{"formula": "NiSb2O6 (nickel antimonate)", "sg": "Cmmm", "xc": "SevenNet-0 (machine-learned potential)", "volume [Å³ per atom]": 11.7}
{"formula": "hexagonal Laves phase Mn2Co3Ge", "sg": "P63/mmc", "xc": "HSE12s", "volume [Å³ per atom]": 14.8}
{"formula": "Hf4Pt4InGaSb2", "sg": "I-4", "xc": "HSE06", "volume [Å³ per atom]": 20.6}
{"formula": "Ru6Rh6CuNi3", "sg": "Fmm2", "xc": "PBEsol", "volume [Å³ per atom]": 12.8}
{"formula": "DyRu2BP", "sg": "Cmcm", "xc": "HSE06", "volume [Å³ per atom]": 14.7}
{"formula": "SnCd3Se4", "sg": "I4/mmm", "case": "-3% equibiaxial strain in (001)", "xc": "r2SCAN", "volume [Å³ per atom]": 23.1}
{"formula": "C6N4 (tetracyanoethylene)", "sg": "P21/c", "case": "P = 2 GPa", "xc": "rev-vdW-DF2", "volume [Å³ per atom]": 13.3}
{"formula": "C4H8N10O8", "sg": "P-1", "case": "P = 1 GPa", "xc": "HSE06+D3(BJ)", "remark": "doubtful: the cell isn't fully relaxed", "volume [Å³ per atom]": 9.3, "measured": "C4H8N10O8 (P-1) at ambient pressure: volume 9.79 Å³/atom (296 K, diffraction)"}